Simulation summary

Q: What does MS1 give for Rb2PdO2 in Cmc21?
A: The mh* (harmonic average over directions) is 2.242 m0.

Task: estimate the HISS result for tetragonal La2Zn4SnGe3 (lanthanum zinc tin germanide) in P-4m2, tetragonal.
Answer: DOS near EF (about ±0.4 eV) 0.295 states/eV per atom

Task: estimate the r2SCAN+SOC result for the (100) face of tetragonal Sr-Au-Zn-Sn compound SrAu2ZnSn in I-4m2, tetragonal (6.6-Å-thick slab) (remark: doubtful).
Answer: DOS near EF (about ±0.2 eV) 0.499 states/eV per atom

Task: estimate the BEEF-vdW result for substitutional chromium on the molybdenum site (next to 4 Mo and 4 Nb) in rhombohedral Nb-W-Mo compound Nb2WMo4 in R3m, rhombohedral (1-in-16 replacement).
Answer: DOS near EF (about ±0.4 eV) 0.542 states/eV per atom

Q: What does r²SCAN give for the (10-11) face of rhombohedral Cr2Pd2C (chromium palladium carbide) in R-3m, rhombohedral (9.6-Å-thick slab) (remark: doubtful)?
A: The calculated band-gap energy is 0.00 eV.

Task: estimate the HSE03 result for epsilon-titanium(II) oxide (remark: doubtful: the average over energy may be far from the value at the Fermi level itself, and can even change the other way).
Answer: DOS near EF (about ±0.4 eV) 0.098 states/eV per atom

Q: What does GGA-PBEsol give for the (001) face of orthorhombic inverse perovskite Sr3SiO (7.0-Å-thick slab)?
A: The calculated direct gap Eg,dir is 0.180 eV.
Experiment gives bulk Sr3SiO (Pnma) a band gap of 0.84 eV (powder, diffuse reflectance).

Task: estimate the r²SCAN result for the (110) surface of Ag4Sn in I4/m (4.6 Å film).
Answer: workfunction 3.95 eV

Q: What does r²SCAN give for the (10-10) face of hexagonal HfTiGe (hafnium titanium germanide) in P-62m, hexagonal (12.1-Å-thick slab)?
A: The surface energy σ is 2.38 J/m².

Task: estimate the HSE06 result for monoclinic Cd2 Pb8 S5 Se1 Te4 in Cm, monoclinic.
Answer: density ρ 7.576 g/cm3, mean nearest-neighbour distance 2.920 Å, unit-cell parameter a 35.62 Å, cell parameter along the b axis 4.257 Å, c 7.618 Å and conventional unit cell angle β 92.94 deg

Q: What does HSE12s give for the (001) face of tetragonal Fr2SnI4 (francium tin iodide) in I4/mmm, tetragonal (9.6-Å-thick slab)?
A: The ionization potential (IP) is 4.42 eV.

Q: What does LDA give for the (100) face of monoclinic Ba2 H1 I1 O1 in C2/m, monoclinic (6.1-Å-thick slab) (remark: doubtful: it includes the strain energy of another functional's geometry)?
A: The surface energy σ is 0.40 J/m².

Task: estimate the PBEsol+DMFT result for monoclinic Nb3ReSe8 (niobium rhenium selenide) in Cm, monoclinic.
Answer: max. long-lived d moment (PM state) 0.269 μ_B, largest instantaneous d-shell magnetic moment 1.712 μ_B and quasiparticle mass enhancement 1.151

Q: What does HSE06+D3(BJ) give for a 2D sheet of monoclinic Hf4PtS10 (hafnium platinum sulfide) in C2/m, monoclinic (layer count 2)?
A: The ionization potential (IP) is 6.84 eV.

Q: What does r2SCAN+SOC give for the (101) face of tetragonal Mg-Pd compound Mg5Pd in P4/mmm, tetragonal (12.4-Å-thick slab) (remark: doubtful: it includes the strain energy of another functional's geometry)?
A: The surface energy σ is 0.93 J/m².

Task: estimate the HSE06 result for the (010) face of monoclinic Pt3 S2 Se2 Te2 in Cm, monoclinic (5.8-Å-thick slab).
Answer: DOS near EF (about ±0.2 eV) 0.221 states/eV per atom

Task: estimate the HSE06 result for the (010) face of orthorhombic Rh-Co-Cu-Al compound RhCoCuAl3 in Amm2, orthorhombic (10.4-Å-thick slab).
Answer: DOS near EF (about ±0.2 eV) 0.351 states/eV per atom

Task: estimate the PBEsol+D3 result for the (100) face of orthorhombic ordered Cd0.4Hg0.6Te in Imm2, orthorhombic (6.9-Å-thick slab).
Answer: ionization potential (IP) 5.02 eV

Task: estimate the HSE06 result for substitutional hafnium on the potassium site in monoclinic potassium metaniobate in Pm, monoclinic (1-in-6 replacement).
Answer: calculated largest Eg near the Fermi energy 3.357 eV and calculated HOMO-LUMO gap 0.000 eV

Task: estimate the HSE06 result for orthorhombic CsCuZrSe3 (cesium copper zirconium selenide) in Cmcm, orthorhombic.
Answer: calculated largest Eg near the Fermi energy 1.063 eV and calculated HOMO-LUMO gap 1.063 eV

Q: What does HISS give for triclinic O8 Se2 Sr1 U1 in P-1, triclinic?
A: The calculated largest Eg near the Fermi energy is 4.702 eV and the calculated HOMO-LUMO gap is 4.702 eV.

Q: What does rVV10 give for monoclinic Mo1 S4 Se2 Te2 Ti3 in Cm, monoclinic?
A: The cell volume per atom is 22.4 A^3/atom.

Q: What does GGA-PBEsol give for orthorhombic SrYCuSe3 (strontium yttrium copper selenide) in Cmcm, orthorhombic?
A: The E_f is -1.58 eV/atom.

Task: estimate the HSE06 result for Nb2SnTe6 in C2/m.
Answer: DOS near EF (about ±0.4 eV) 0.423 states/eV per atom

Q: What does r²SCAN give for tetragonal barium molybdate(VI)?
A: The calculated band-gap energy is 4.51 eV.
When BaMoO4 (I41/a) is measured, the optical gap is 4.47 eV (scheelite, powder, ball-milled 30 min at 850 rpm, crystallite size 27 nm, UV-Vis absorption).

Task: estimate the r²SCAN result for the (010) surface of InAl2P2Sb in Imm2 (12.4 Å film).
Answer: electron affinity χ 4.20 eV

Q: What does optB88-vdW give for orthorhombic RuPt4NiGe4 (ruthenium platinum nickel germanide) in Amm2, orthorhombic?
A: The DOS near EF (about ±0.4 eV) is 0.483 states/eV per atom.

Task: estimate the PBE0 result for trigonal CsHgBiF6 (cesium mercury bismuth fluoride) in P312, trigonal.
Answer: calculated largest Eg near the Fermi energy 5.688 eV and calculated HOMO-LUMO gap 5.688 eV

Task: estimate the HSE06 result for the (100) face of tetragonal Al1 As4 In4 P1 in I-4m2, tetragonal (4.2-Å-thick slab).
Answer: electron affinity χ 3.36 eV

Task: estimate the r²SCAN result for the (100) face of tetragonal lanthanum platinum borocarbide in I4/mmm, tetragonal (5.8-Å-thick slab).
Answer: mean nearest-neighbour distance 1.923 Å, slab thickness between the outermost nuclei 3.994 Å and shortest interatomic distance 1.466 Å

Task: estimate the GGA-PBEsol result for Pb substituting for Ba (8-fold site) in Ba2Sc2O5 in P4/mmm (1 in 8).
Answer: calculated largest Eg near the Fermi energy 1.839 eV and calculated HOMO-LUMO gap 1.839 eV

Task: estimate the PET-OMat-S (machine-learned potential) result for the (100) face of orthorhombic Cd1 Hg2 S1 Te2 in Imm2, orthorhombic (4.5-Å-thick slab).
Answer: surface energy σ 0.11 J/m²